Computed values

Mg4Cd4Te3SSe4 (P1) by PET-OMat-S (machine-learned potential) (remark: without LO-TO splitting) -> maximum zone-center phonon frequency (no LO-TO splitting) 290 cm^-1
Mg₂Cd₂S₃Se (Cmm2) by GAM (remark: without LO-TO splitting) -> maximum zone-center phonon frequency (no LO-TO splitting) 303 cm^-1
RbLiTiF₆ (P312) by PBEsol (remark: without LO-TO splitting) -> maximum zone-center phonon frequency (no LO-TO splitting) 605 cm^-1
In₃N₂As (I4̄m2) by PBEsol (remark: without LO-TO splitting) -> maximum zone-center phonon frequency (no LO-TO splitting) 476 cm^-1
CoB₂SnO₆ (R3̄) by PET-OMat-S (machine-learned potential) (remark: without LO-TO splitting) -> maximum zone-center phonon frequency (no LO-TO splitting) 1201 cm^-1
GaAl2P3 (P3m1) by r2SCAN (remark: without LO-TO splitting) -> maximum zone-center phonon frequency (no LO-TO splitting) 452 cm^-1
W₂VO₆ (P4₂/mnm) by PBEsol (remark: doubtful; without LO-TO splitting) -> maximum zone-center phonon frequency (no LO-TO splitting) 762 cm^-1
GaGeBi₂ (Fm3̄m) by HSE06 (remark: without LO-TO splitting) -> maximum zone-center phonon frequency (no LO-TO splitting) 101 cm^-1
Hf₂AlO (P6₃/mmc) by WC (remark: without LO-TO splitting) -> maximum zone-center phonon frequency (no LO-TO splitting) 475 cm^-1
CoNi3 (Pmmn) by SevenNet-l3i5 (machine-learned potential) (remark: without LO-TO splitting) -> maximum zone-center phonon frequency (no LO-TO splitting) 322 cm^-1
LuF₃ (lutetium fluoride) (Pm3̄m), [001] axis strained uniaxially by +2.4% by PBEsol (remark: without LO-TO splitting) -> maximum zone-center phonon frequency (no LO-TO splitting) 434 cm^-1 [expt.: unstrained LuF3 (Pnma): highest zone-centre phonon 528 cm⁻¹ (295 K, polarized Raman)]
CaMn₃SiGe₃O₁₂ (R3̄) by PBEsol (remark: not the ground state; without LO-TO splitting) -> maximum zone-center phonon frequency (no LO-TO splitting) 725 cm^-1
NpSe (Pm-3m) by r2SCAN (remark: doubtful; without LO-TO splitting) -> maximum zone-center phonon frequency (no LO-TO splitting) 118 cm^-1
TiCuSiP (P4/nmm) by GAM (remark: without LO-TO splitting) -> maximum zone-center phonon frequency (no LO-TO splitting) 479 cm^-1
RhCu7 (P-6m2) by PET-OMat-S (machine-learned potential) (remark: without LO-TO splitting) -> maximum zone-center phonon frequency (no LO-TO splitting) 294 cm^-1
BaSnScNbO₆ (R3m) by SevenNet-0 (machine-learned potential) (remark: without LO-TO splitting) -> maximum zone-center phonon frequency (no LO-TO splitting) 746 cm^-1
Ni₅Cu₃ (R3̄m) by SevenNet-0 (machine-learned potential) (remark: without LO-TO splitting) -> maximum zone-center phonon frequency (no LO-TO splitting) 293 cm^-1
Au6In2SnSb (P-6m2) by PET-OMat-S (machine-learned potential) (remark: without LO-TO splitting) -> maximum zone-center phonon frequency (no LO-TO splitting) 149 cm^-1
AgHoO₂ (R3̄m) by SevenNet-0 (machine-learned potential) (remark: not the ground state; without LO-TO splitting) -> maximum zone-center phonon frequency (no LO-TO splitting) 483 cm^-1
CoPt5 (P4/mmm) by PBEsol (remark: without LO-TO splitting) -> maximum zone-center phonon frequency (no LO-TO splitting) 248 cm^-1
Sc₃YGaN₅ (Imm2) by PBEsol (remark: without LO-TO splitting) -> maximum zone-center phonon frequency (no LO-TO splitting) 646 cm^-1
KRuF6 (R-3) by PBEsol (remark: without LO-TO splitting) -> maximum zone-center phonon frequency (no LO-TO splitting) 632 cm^-1
Mg7MnO8 (P4/mmm) by SevenNet-l3i5 (machine-learned potential) (remark: without LO-TO splitting) -> maximum zone-center phonon frequency (no LO-TO splitting) 531 cm^-1
ZnSiPSb (Cc) by PBEsol (remark: without LO-TO splitting) -> maximum zone-center phonon frequency (no LO-TO splitting) 458 cm^-1
FeSn₄ (P4/mcc) by r2SCAN (remark: doubtful; without LO-TO splitting) -> maximum zone-center phonon frequency (no LO-TO splitting) 243 cm^-1
BaPbAl₄Se₄Te₄ (C222) by PET-MAD-S 1.6 (machine-learned potential) (remark: without LO-TO splitting) -> maximum zone-center phonon frequency (no LO-TO splitting) 402 cm^-1
C₂₀H₁₈ (C2), under 1.5 GPa pressure by r²SCAN+D3(BJ) (remark: without LO-TO splitting) -> maximum zone-center phonon frequency (no LO-TO splitting) 3203 cm^-1
La₂Rh₄PdBi₃ (P4̄m2) by MACE-MPA-0 (machine-learned potential) (remark: without LO-TO splitting) -> maximum zone-center phonon frequency (no LO-TO splitting) 183 cm^-1
SnCdS₂ (P3̄m1) by r2SCAN (remark: without LO-TO splitting) -> maximum zone-center phonon frequency (no LO-TO splitting) 244 cm^-1
Ti₃WCu₃ (R3m) by SevenNet-0 (machine-learned potential) (remark: doubtful: it relaxed to a cell whose proportions differ from the given one's by over 8%; without LO-TO splitting) -> maximum zone-center phonon frequency (no LO-TO splitting) 254 cm^-1
C₃H₁₂GaN (R3m), under 4 GPa pressure by HSE06+D3 (remark: without LO-TO splitting) -> maximum zone-center phonon frequency (no LO-TO splitting) 3169 cm^-1
Cd₇Cu (Cmmm) by r2SCAN (remark: without LO-TO splitting) -> maximum zone-center phonon frequency (no LO-TO splitting) 154 cm^-1